DFT results

Q: What does DFT (PBEsol) give for Ga5AlP3As3 (space group P3m1)?
A: The calculated lowest direct band-gap energy E_dir is 0.876 eV.

Q: What does r²SCAN+rVV10+SOC give for PdPtF6 (space group R-3)?
A: The volume per atom is 12.8 Å3/atom.
As measured, PdPtF6 (R-3) has a volume of 13.11 Å³/atom (diffraction).

Task: estimate the DFT (PBEsol) result for SeO2 (space group Ama2).
Answer: static relative permittivity 10.7

Q: What does r2SCAN meta-GGA give for Fe2NiRu5 (space group I4/mmm)?
A: The formation enthalpy is 0.32 eV atom⁻¹.